First-principles data

When MoTe [P6₃/m] is calculated with r2SCAN meta-GGA, the modulus of elasticity in shear is 9 GPa and the Young's modulus (Y) is 23 GPa.
We ran r2SCAN meta-GGA on ZnSc2O4 [Fd-3m] and found that its modulus of elasticity in shear is 80 GPa and its Young's modulus (Y) is 207 GPa.
When Cu₃GeTe₄ [I4̄2m] is calculated with r²SCAN+rVV10, the modulus of elasticity in shear is 21.3 GPa and the Young's modulus (Y) is 57.2 GPa.
We ran r²SCAN+rVV10 on Cd₂SrAs₂ [P3̄m1] and found that its modulus of elasticity in shear is 33 GPa and its Young's modulus (Y) is 82 GPa.
When Sc₄P₃Te [R3̄m] is calculated with r2SCAN meta-GGA, the modulus of elasticity in shear is 64 GPa and the Young's modulus (Y) is 156 GPa.
We ran r2SCAN meta-GGA on chalcopyrite copper aluminum sulfide [I4̄2d] and found that its modulus of elasticity in shear is 38 GPa and its Young's modulus (Y) is 100 GPa.
We ran r²SCAN+U on VNdO₃ [P2₁/m] and found that its modulus of elasticity in shear is 86 GPa and its Young's modulus (Y) is 223 GPa.
We ran r2SCAN meta-GGA on NiTh₃Si₂ [Pnma] and found that its modulus of elasticity in shear is 40 GPa and its Young's modulus (Y) is 105 GPa.
We ran r²SCAN+U on CuGdO₂ [R3̄m] and found that its modulus of elasticity in shear is 32 GPa and its Young's modulus (Y) is 89 GPa.
When Ni₂YSi₂ [I4/mmm] is calculated with r2SCAN meta-GGA, the modulus of elasticity in shear is 79 GPa and the Young's modulus (Y) is 200 GPa.
When Ca4Ni3C5 [C2/m] is calculated with r2SCAN meta-GGA, the modulus of elasticity in shear is 35 GPa and the Young's modulus (Y) is 93 GPa.
We ran r2SCAN meta-GGA on ZnSr₄ [I4/mmm] and found that its modulus of elasticity in shear is 10 GPa and its Young's modulus (Y) is 25 GPa.
We ran r2SCAN meta-GGA on Hf6O [R-3] and found that its modulus of elasticity in shear is 78 GPa and its Young's modulus (Y) is 197 GPa.
When sodium tetrathiostannate [P4̄2₁c] is calculated with r2SCAN meta-GGA, the modulus of elasticity in shear is 12 GPa and the Young's modulus (Y) is 31 GPa.
We ran r2SCAN meta-GGA on Ti2Zn2In [P4/m] and found that its modulus of elasticity in shear is 51 GPa and its Young's modulus (Y) is 131 GPa.
When Ni₂SrGe [P6₃/mmc] is calculated with r2SCAN meta-GGA, the modulus of elasticity in shear is 36 GPa and the Young's modulus (Y) is 94 GPa.
When perovskite AlTi₃C is calculated with r2SCAN meta-GGA, the modulus of elasticity in shear is 109 GPa and the Young's modulus (Y) is 266 GPa. When AlTi3C (Pm-3m) is measured, the shear modulus is 83.4 GPa (powder) and the Young's modulus is 208.9 GPa (powder).
When Pt₃Fe₅ [Cmmm] is calculated with r2SCAN meta-GGA, the modulus of elasticity in shear is 54 GPa and the Young's modulus (Y) is 149 GPa.
We ran r2SCAN meta-GGA on NiFe₃P₂ [P6̄2m] and found that its modulus of elasticity in shear is 98 GPa and its Young's modulus (Y) is 249 GPa.
We ran r2SCAN meta-GGA on SnNi [P6₃/mmc] and found that its modulus of elasticity in shear is 54 GPa and its Young's modulus (Y) is 143 GPa.
When Mo₂La₄O₁₁ [P4₂/n] is calculated with r2SCAN meta-GGA, the modulus of elasticity in shear is 59 GPa and the Young's modulus (Y) is 154 GPa.
When Sn₅Ni₃Li₄O₁₆ [P1] is calculated with r²SCAN+U, the modulus of elasticity in shear is 70 GPa and the Young's modulus (Y) is 180 GPa.
When ThCr2Si2-type Co₂SrSi₂ [I4/mmm] is calculated with GGA-PBEsol, the modulus of elasticity in shear is 69 GPa and the Young's modulus (Y) is 166 GPa.
When V₂Ti₂C₃ [R3̄m] is calculated with GGA-PBEsol, the modulus of elasticity in shear is 139 GPa and the Young's modulus (Y) is 352 GPa.